Simulation summary

Formula; Space group; Case; Method; Volume [Å³/atom]; expt.
Rb₂CoC₂O₆; Fdd2, No. 43; -; PBE+U; 16.7; -
MnNi₃; Pm3̄m, No. 221; -; optB88-vdW; 11.2; volume = 11.60 Å³/atom (diffraction)
Ni2AuSn; P4/mmm; +3.6% biaxial strain in the (001) plane; PET-OMat-S (machine-learned potential); 15.0; -
Ni4MnCu3; I4/mmm; +1% biaxial strain in the (001) plane; PBE; 11.6; -
GeSiCSn; Pmm2, No. 25; at a pressure of 4 GPa; rev-vdW-DF2; 17.9; -
TaVO5; Cmmm; at 1.5 GPa; r²SCAN; 16.9; TaVO5 (Pnma) at ambient pressure: volume = 16.19 Å³/atom (diffraction)
PbSrZr₂O₆; P4/mmm, No. 123; -; r²SCAN; 14.3; -
Zr4Ge3Sn; P3m1; +2.4% biaxial strain in the (0001) plane; PBEsol; 21.9; -
bcc beryllium; -; -; PBEsol; 7.8; Be (P63/mmc): volume = 8.11 Å³/atom (diffraction)
In₂NAs; P3m1, No. 156; -; PBE; 22.3; -
CaSnZnO3; P4mm; -; LDA; 14.4; -
MgZnO₂; Ima2, No. 46; -; MACE-MPA-0 (machine-learned potential); 12.3; -